Calculated properties

HSE12 predicts that hexagonal close-packed titanium has a calculated band gap of 0.00 eV. As measured, it has a band gap of 0 eV (a metal, no gap).
HSE06 predicts that orthorhombic W<sub>5</sub>Nb<sub>3</sub> in Cmmm has a density of states within about 0.2 eV of the Fermi level of 0.396 states/eV per atom.
r2SCAN+D3(BJ)-ATM predicts that RbMgSbBr6 in P312 (remark: without LO-TO splitting) has a highest zone-center phonon of 247 cm-1.
rigid-ion Morse (force field) predicts that ZnO in P42/mnm (+1.6% uniaxial strain along [001]) has a volume of 12.1 Å³/atom. In experiments on unstrained ZnO (P63mc), the volume is 11.80 Å³/atom (diffraction).
SevenNet-l3i5 (machine-learned potential) gives PdSb2 in Fm-3m a lowest optical phonon at the zone centre (negative if imaginary) of 27.74 cm⁻¹.
mBJ predicts that orthorhombic ZnBeSe<sub>2</sub> in Pmn2<sub>1</sub> has a calculated smallest direct gap of 3.423 eV.
optB88-vdW gives ScNbAl4 in F-43m a lowest optical phonon at the zone centre (negative if imaginary) of 126.6 cm⁻¹.
MACE-MPA-0 (machine-learned potential) predicts that tetragonal PdRb<sub>2</sub>H<sub>2</sub> in I4/mmm has a volume of 23.9 Å³/atom.